First-principles data

Formula	Symmetry	System	Theory	Remark	Result	experiment
ZrTiS$_4$	P4/nbm, #125	-	GLLB-SC	doubtful	hole eff. mass (directional harmonic avg.) 1.635 m0	-
Fe$_2$CoNi	P4mm, #99	-	MACE-MPA-0 (machine-learned potential)	doubtful: it relaxed to a cell whose proportions differ from the given one's by over 8%	V/N 12 A^3/atom	-
Sc2InN3	P-3m1	+1% uniaxial strain along [0001]	HSE06	-	calculated E$_g$^dir 3.291 eV	-
NiAs-type CrSb	P6$_3$/mmc, #194	+1% uniaxial strain along [11-20]	LDA	-	total magnetic moment per atom 1.4 μB/atom	-
CoRhIr$_2$Cu$_2$	Pmm2, #25	-	PET-OMat-S (machine-learned potential)	-	G$_{Hill}$ 90.07 GPa; Young's modulus (Voigt–Reuss–Hill average) 235.0 GPa; Poisson's ratio ν$_H$ in the Hill approximation 0.305; polycrystalline longitudinal sound velocity 4.744 km/s; aggregate shear-wave velocity V$_S$ 2.514 km/s; elastic Debye temperature θ$_D$ 355.1 K	-
LaAgO$_2$	P6$_3$/mmc, #194	at 10 GPa	PW91	-	calculated bandgap 3.1 eV	-
Ge$_3$Si$_7$	Cm, #8	-	Tersoff (force field)	-	bulk modulus B$_0$ 91 GPa	-
WTi3Te8	P-6m2	-	rVV10	without LO-TO splitting	highest-frequency Γ mode without LO–TO splitting 264 cm⁻¹	-
CrZrN$_2$	P4/mmm, #123	-	PET-OMat-S (machine-learned potential)	-	G$_{Hill}$ 125.8 GPa; Young's modulus (Voigt–Reuss–Hill average) 312.4 GPa; elastic modulus C$_{11}$ 370.2 GPa; elastic modulus C$_{12}$ 124.1 GPa; elastic modulus C$_{13}$ 101.5 GPa; elastic modulus C$_{33}$ 421.2 GPa	-
CrSe2	P-3m1	-	r²SCAN	-	near-Fermi-level density of states (DOS, window half-width ≈ 0.2 eV) 0.504 states/eV per atom; ⟨v$_F$⟩ 4.577 10⁵ m/s; spin polarization P close to the Fermi level 50.82 %; max. atomic spin moment m$_s$ 2.698 μB	-
GaAlSb$_2$	P3m1, #156	-	GLLB-SC	-	calculated bandgap 0.8 eV	-
Al3As2Sb	P3m1	-1.5% uniaxial strain along [0001]	PW91	-	calculated bandgap 0.7 eV	-
HfZrSe$_4$	P2$_1$/m, #11	-	PET-OMAD-S (machine-learned potential)	-	V/N 26 A^3/atom	-
Na3As-type Na$_3$Sb	-	-	HSE06@PBE	-	calculated E$_g$^dir 1.053 eV	band gap 1.1 eV (hexagonal, Na3As type, n-type)
GeSSe	P3m1, #156	-	LDA	-	lowest optical phonon frequency at Γ (imaginary shown as negative) 124.5 cm⁻¹	-
In	Im-3m	started as bcc	PBE	-	V/N 27 A^3/atom	In (I4/mmm): volume 25.49 Å³/atom (diffraction)
TiTaSiGe	Pmn21	-	LDA	-	near-Fermi-level density of states (DOS, window half-width ≈ 0.2 eV) 0.637 states/eV per atom	-
B$_4$Sb$_3$P	P$\bar{4}$3m, #215	-	revTPSS	doubtful: it includes the strain energy of another functional's geometry	E$_f$ 0.3 eV per atom	-
Rb$_5$AgTe$_3$	P$\bar{6}$2m, #189	at 4 GPa	PBEsol	-	hole eff. mass (directional harmonic avg.) 0.850 m0	-
MoS2	-	sheet, -1.5% uniaxial strain along a shortest lattice vector	GFN1-xTB (tight binding)	without LO-TO splitting	highest-frequency Γ mode without LO–TO splitting 413 cm⁻¹	-
Ti$_3$Co$_3$Ge$_2$Si	P$\bar{6}$, #174	-	WC	doubtful: it includes the strain energy of another functional's geometry	E$_f$ -0.7 eV per atom	-
NaLi$_2$CuO$_2$	I4mm, #107	+3% biaxial strain in the (001) plane, other dimensions held	LDA	-	calculated bandgap 2.2 eV	-
YGaAl$_4$N$_6$	Cm, #8	+4.5% biaxial strain in the (100) plane	HSE06@PBE	-	calculated bandgap 3.6 eV	-
Hf$_2$S$_3$Se	P3m1, #156	on the lattice of Mo2S3Se	optB88-vdW	-	near-Fermi-level density of states (DOS, window half-width ≈ 0.2 eV) 0.384 states/eV per atom	-